Computed values

| Compound | Symmetry | System | Method | Remark | Result | lab value |
|---|---|---|---|---|---|---|
| TiNbWRu | Pmmm | - | r2SCAN+SOC | - | density of states within about 0.2 eV of the Fermi level 0.549 states/eV per atom; mean Fermi velocity 4.767 10⁵ m/s | - |
| Hf4AlPC2 | P-6m2 | - | PET-MAD-S 1.6 (machine-learned potential) | - | formation energy -1.04 eV/atom | - |
| ZrAg5Sb | P4/mmm | - | DFT-r2SCAN | - | resistivity at 300 K 46.9 μΩ cm | - |
| B8 AlAs | - | under uniaxial strain of -1% in the [0001] direction | DFT (LDA) | - | density of states within about 0.2 eV of the Fermi level 0.178 states/eV per atom; mean Fermi velocity 7.249 10⁵ m/s; energy relative to the unstrained cell 0.425 meV/atom; uniaxial stress, positive in tension -1.224 GPa | - |
| Sn3GeS2Se6 | P3m1 | under uniaxial strain of +2.4% in the [1-100] direction | optPBE-vdW | - | volume 26.3 Å³/atom | - |
| ZnGeO3 | C2/c | - | DFT-PBEsol | - | static dielectric constant 11.6 | - |
| Sr6CuN | C2/m | - | DFT-PBEsol | - | bulk modulus 19 GPa | - |
| WPd2 | I4/mmm | - | optB86b-vdW | - | density of states within about 0.2 eV of the Fermi level 0.717 states/eV per atom; mean Fermi velocity 1.899 10⁵ m/s | - |
| NaBaAgSnTe4 | I-4 | - | DFT-r2SCAN | - | volume 35.8 Å³/atom | - |
| CsIF6 | R-3 | - | DFT-HSE06 | - | theoretical band gap 5.10 eV | - |
| Sc2SbS | R-3m | - | DFT-r2SCAN | - | formation energy -1.58 eV/atom | - |
| Ga2BN2P | Imm2 | - | PBEsol0 | - | theoretical band gap 2.84 eV | - |
| Pd2Au2Al | I4/mmm | - | DFT-r2SCAN | - | resistivity times mean free path, ρλ (along c) 12.56 10⁻¹⁶ Ω m² | - |
| KICl2 | P6_3/mmc | - | SCAN+rVV10 | - | volume 39.9 Å³/atom | KICl2 (P21/c): volume = 33.47 Å³/atom (diffraction) |
| HfNi6Al | P4/mmm | - | PET-OMat-S (machine-learned potential) | without LO-TO splitting | highest zone-center phonon 330 cm-1 | - |
| TaNb7AlGaGe2 | P1 | - | DFT-r2SCAN | - | density 8.711 g/cm³; mean distance to the nearest neighbour 2.660 Å; lattice constant a 5.206 Å; lattice constant b 6.268 Å; lattice constant c 6.270 Å; mean distance from Ta to its 15 nearest neighbours 3.078 Å | - |
| Mg2CdZnO4 | R3m | - | DFT (LDA) | doubtful: it includes the strain energy of another functional's geometry | formation energy -2.25 eV/atom | - |
| MnVSe4 | P2/m | - | rVV10 | - | volume 21.3 Å³/atom | - |
| cubic CaF2 | - | +3.38% shear, axes [110] and [001] | SevenNet-l3i5 (machine-learned potential) | - | lowest optical phonon at the zone centre (negative if imaginary) 201.2 cm⁻¹ | - |
| Hf2Ti2Ru | R-3m | - | DFT-r2SCAN | - | lowest optical phonon at the zone centre (negative if imaginary) 120.4 cm⁻¹ | - |
| Cs2K2Mg4Sb3As | I4mm | - | DFT-PBEsol | doubtful | mean electronic relative permittivity 7.746; long-wavelength refractive index (mean over directions) 2.783 | - |
| Ag3TaSSe3 | R3m | (0001)-plane biaxial strain: -0.75% | DFT-HSE06 | - | theoretical smallest direct gap 3.026 eV | - |
| Ta8Al | I4/mmm | (001)-plane biaxial strain: -1% | DFT-r2SCAN | - | volume 17.7 Å³/atom | - |
| Y2NBi | P4/nmm | (110)-plane biaxial strain: +1% | DFT-r2SCAN | - | lattice constant a 4.564 Å; lattice constant c 9.153 Å; density 6.982 g/cm³; mean distance to the nearest neighbour 2.505 Å; shortest distance from Bi to its first shell of neighbours 3.207 Å; longest distance from Bi to its first shell of neighbours 3.908 Å | - |
| AuCu2In | P4/mmm | - | DFT (LDA) | without LO-TO splitting | highest zone-center phonon 220 cm-1 | - |
| TiNbAu | P4/nmm | under uniaxial strain of +2.4% in the [100] direction | DFT-HSE06 | - | theoretical band gap 0.00 eV | - |
| AgCu2AsO4 | I-42m | - | MACE-MPA-0 (machine-learned potential) | doubtful: it relaxed to a cell whose proportions differ from the given one's by over 8% | formation energy -0.77 eV/atom | - |
| ordered MgSe0.5Te0.5 | R-3m | - | DFT-PBEsol | - | theoretical band gap 0.48 eV | - |
| CaMg3Te4 | P-43m | - | PET-OMat-S (machine-learned potential) | - | formation energy -0.99 eV/atom | - |
| NaInS2 | R3m | - | LAK | - | theoretical band gap 2.63 eV | NaInS2 (R-3m): band gap = 2.3 eV |
| ScS | P6_3/mmc | - | PET-MAD-S 1.6 (machine-learned potential) | - | lowest optical phonon at the zone centre (negative if imaginary) 204.4 cm⁻¹ | - |
| FePd7 | Fm-3m | - | DFT-PBEsol | - | magnetic moment 0.65 μB/atom | - |